First-principles data

| Formula | Space group | Method | Remark | Cell volume per atom [Å³/atom] | experiment |
|---|---|---|---|---|---|
| β-ZrI2 | - | rev-vdW-DF2 | - | 32 | volume 31.73 Å³/atom (diffraction) |
| Cu | Fm-3m | RPBE | - | 12 | volume 11.60 Å³/atom (diffraction) |
| beta-Nb3Br8 | - | rev-vdW-DF2 | open d shells are described poorly without a U | 26 | volume 25.64 Å³/atom (diffraction) |
| TaO2 | I41/a | rev-vdW-DF2 | - | 12 | volume 11.31 Å³/atom (diffraction) |
| γ-VH2 | Fm-3m | rev-vdW-DF2 | - | 6 | volume 6.49 Å³/atom (diffraction) |
| Nb2P5 | Pnma | rev-vdW-DF2 | - | 16 | - |
| fluorite-type NiSi2 | - | rev-vdW-DF2 | - | 13 | volume 13.17 Å³/atom (diffraction) |
| MoI3 | P63/mcm | rev-vdW-DF2 | has imaginary modes; open d shells are described poorly without a U | 36 | - |
| Ni5P2 | P63cm | rev-vdW-DF2 | has imaginary modes | 11 | - |
| Ti5Si4 | P41212 | rev-vdW-DF2 | - | 15 | - |
| D022 VAl3 | - | rev-vdW-DF2 | - | 15 | - |
| rutile-type CoF2 | - | rev-vdW-DF2 | open d shells are described poorly without a U | 12 | volume 11.68 Å³/atom (diffraction) |
| Zr5Si4 | P41212 | rev-vdW-DF2 | - | 18 | - |
| rhombohedral ScF3 | R-3c | rev-vdW-DF2 | has imaginary modes | 16 | ScF3 (Pm-3m): volume 16.15 Å³/atom (300 K, diffraction) |
| MoSi2-type Ti2Zn | I4/mmm | rev-vdW-DF2 | - | 16 | - |